| crystal | symmetry | case | theory | remark | result | experiment |
|---|---|---|---|---|---|---|
| LiSmTe2 | R-3m, rhombohedral | - | HSE06 | - | magnetic moment per atom 1.25 μB per atom | - |
| PbSnSe2 | - | 2D form | rVV10 | - | heat of formation -0.26 eV atom⁻¹ | - |
| MgAlGaSe4 | P2, monoclinic | superlattice with 2/2 periodicity | SCAN | doubtful | hole conductivity effective mass (directional harmonic mean) 1.051 m0 | - |
| NbS2H | - | 2D form, bilayer, parallel stacking, S over H | r2SCAN+rVV10 | - | electron affinity (EA) 4.33 eV | - |
| Pb2Sn4S4TeSe | Cm, monoclinic | superlattice with 1/1 periodicity | PET-MAD-S 1.6 (machine-learned potential) | - | highest Γ-point phonon frequency of the simulation cell 228.7 cm-1 | - |
| Cs2Pb2AsP | R3m, rhombohedral | superlattice with 1/1 periodicity | HSE06 | - | density 5.882 g/cm^3; mean nearest-neighbour distance 3.020 Å; unit-cell edge length a 4.310 Å; unit cell dimension c 41.38 Å; mean nearest-neighbour (NN) distance of arsenic for a coordination number of 3 2.825 Å; mean nearest-neighbour (NN) distance of phosphorus for a coordination number of 3 2.782 Å | - |
| La4PTeSe2 | P2/m, monoclinic | - | MACE-MPA-0 (machine-learned potential) | - | bulk modulus B0 63 GPa | - |
| NaCl-type mercuric selenide | - | - | HSE06 | - | density of states N(E) averaged over approximately EF ± 0.4 eV 0.365 states/eV per atom | - |
| MnAsTe2 | R-3m, rhombohedral | superlattice with 1/1 periodicity | WC | - | calculated bandgap energy 0.00 eV | - |
| Nb2S3 | P21/m | - | PET-MAD-S 1.6 (machine-learned potential) | - | heat of formation -1.30 eV atom⁻¹ | - |
| tetragonal scheelite bismuth orthovanadate | I41/a, tetragonal | - | vdW-DF-cx | doubtful: it includes the strain energy of another functional's geometry | heat of formation -2.16 eV atom⁻¹ | - |
| SnPbBi2O4Cl2 | Amm2, orthorhombic | - | LAK | - | electron effective mass 0.40 m0 | - |
| bct elemental tin | I4/mmm, tetragonal | - | PBEsol | - | unit-cell edge length a 3.909 Å; unit cell dimension c 3.434 Å; density 7.512 g/cm^3; mean nearest-neighbour distance 3.254 Å; mean nearest-neighbour (NN) distance of tin for a coordination number of 10 3.290 Å | a = 3.182, c = 5.831 Å (diffraction); Sn (white tin, I41/amd): density = 7.29 g/cm³ (288 K) |
| Cs2CAs2 | C2/m, monoclinic | - | AM05 | doubtful: it includes the strain energy of another functional's geometry | heat of formation 0.03 eV atom⁻¹ | - |
| VPdPt | Pmmm, orthorhombic | superlattice with 1/1 periodicity | r2SCAN | - | Debye temperature ΘD from the average sound velocity 372.7 K | - |
| Ni2AsSe2 | - | sheet | LDA | - | work function φ 5.36 eV | - |
| TlInSn2Bi2 | Pm, monoclinic | superlattice with 1/1 periodicity | HSE06 | doubtful: it includes the strain energy of another functional's geometry | heat of formation 0.11 eV atom⁻¹ | - |
| VRu2Zn | Fm-3m, cubic | - | r2SCAN | - | heat of formation -0.29 eV atom⁻¹ | - |
| Ir2SnGe | P-3m1, trigonal | superlattice with 4/4 periodicity | r2SCAN | - | density 13.36 g/cm^3; mean nearest-neighbour distance 2.614 Å; unit-cell edge length a 3.839 Å; unit cell dimension c 22.43 Å; mean nearest-neighbour (NN) distance of tin for a coordination number of 6 2.657 Å; mean nearest-neighbour (NN) distance of germanium for a coordination number of 6 2.589 Å | - |
| Cd2MgSe2Te | Imm2 | - | HSE06 | - | density 4.887 g/cm^3; mean nearest-neighbour distance 2.665 Å; unit-cell edge length a 4.419 Å; b-axis length 4.421 Å; unit cell dimension c 18.60 Å; mean nearest-neighbour (NN) distance of magnesium for a coordination number of 4 2.687 Å | - |
| Cs2Al2BiAsH2 | P3m1 | 1 + 1 superlattice | PET-MAD-S 1.6 (machine-learned potential) | - | heat of formation -0.44 eV atom⁻¹ | - |
| HgAsP | R3m | - | MACE-MPA-0 (machine-learned potential) | - | volume 27.5 Å³/atom | - |
| BaSrHgSn | P4/mmm, tetragonal | superlattice with 1/1 periodicity | r2SCAN | - | density of states N(E) averaged over approximately EF ± 0.4 eV 0.506 states/eV per atom | - |
| Cr3Mo3Ge2 | R32, rhombohedral | superlattice with 1/1 periodicity | SevenNet-0 (machine-learned potential) | - | polycrystalline shear modulus in the Voigt-Reuss-Hill approximation 56.51 GPa; Young's modulus E in the Hill approximation 156.8 GPa; highest Γ-point phonon frequency of the simulation cell 246.8 cm-1; ν (Hill average) 0.388; polycrystalline longitudinal sound velocity 5.863 km s⁻¹; transverse sound velocity vt of the polycrystalline aggregate 2.512 km s⁻¹ | - |
| MnFeCoGa | Pmm2, orthorhombic | superlattice with 2/2 periodicity | r2SCAN | doubtful: the cell may not be fully relaxed | R(589 nm) 49.19 %; refractive index n (λ = 589 nm) 2.876; absorption index k at 589 nm 2.760; refractive index n (λ = 193 nm) 1.639; absorption index k at 193 nm 1.849 | - |
| Ti4CdAu | P4/mmm, tetragonal | superlattice with 1/1 periodicity | PBEsol | - | density of states N(E) averaged over approximately EF ± 0.4 eV 0.829 states/eV per atom; polycrystalline shear modulus in the Voigt-Reuss-Hill approximation 46.49 GPa; Young's modulus E in the Hill approximation 123.2 GPa; ν (Hill average) 0.325; polycrystalline longitudinal sound velocity 4.710 km s⁻¹; transverse sound velocity vt of the polycrystalline aggregate 2.396 km s⁻¹ | - |
| Cu4TiGeSe3S3 | Cm | 1 + 1 superlattice | optPBE-vdW | - | calculated bandgap energy 0.17 eV | - |
| Sr2Pd2Ga | Fdd2, orthorhombic | - | GAM | - | density of states N(E) averaged over approximately EF ± 0.4 eV 0.517 states/eV per atom | - |
| NbAgIrCu | Pmmm, orthorhombic | - | PET-MAD-S 1.6 (machine-learned potential) | - | heat of formation 0.08 eV atom⁻¹ | - |
| RhGe | Pnma | - | AM05 | doubtful: it includes the strain energy of another functional's geometry | heat of formation -0.59 eV atom⁻¹ | formation enthalpy = -110 kJ/mol (by direct synthesis calorimetry) |
| CdHgTe2 | P3m1, trigonal | superlattice with 1/1 periodicity | LDA | - | volume 32.9 Å³/atom | - |
| Ca2Pt2Zn | Immm, orthorhombic | - | HSE06 | - | volume 21.2 Å³/atom | - |